1. Ni2Bi (space group P21/c): the learned potential PET-OMATPES, at its own relaxed structure and not DFT's equilibrium volume predicted by a machine-learned interatomic potential 18.63 A^3/atom, ML-potential energy of formation for structures optimised with the same potential 0.034 eV/atom, machine-learned force field energy above the hull of competing phases at MLFF-optimised geometries 34 meV atom⁻¹
2. MgPtP2 (space group P2/m, No. 10): the learned potential PET-MAD, at its own relaxed structure and not DFT's equilibrium volume predicted by a machine-learned interatomic potential 17.92 A^3/atom, ML-potential energy of formation for structures optimised with the same potential -0.589 eV/atom, machine-learned force field energy above the hull of competing phases at MLFF-optimised geometries 230 meV atom⁻¹
3. Zr2Si (space group P63/mmc, No. 194): the learned potential PET-MAD, at its own relaxed structure and not DFT's equilibrium volume predicted by a machine-learned interatomic potential 19.11 A^3/atom, ML-potential energy of formation for structures optimised with the same potential -0.593 eV/atom, machine-learned force field energy above the hull of competing phases at MLFF-optimised geometries 248 meV atom⁻¹ [observed: Zr2Si (I4/mcm): volume = 19.39 Å³/atom (diffraction), formation enthalpy = -49.8 kcal/mol (298 K)]
4. Mo22Ge19 (space group P-1, No. 2): the learned potential PET-MAD, at its own relaxed structure and not DFT's equilibrium volume predicted by a machine-learned interatomic potential 15.51 A^3/atom, ML-potential energy of formation for structures optimised with the same potential 0.001 eV/atom, machine-learned force field energy above the hull of competing phases at MLFF-optimised geometries 147 meV atom⁻¹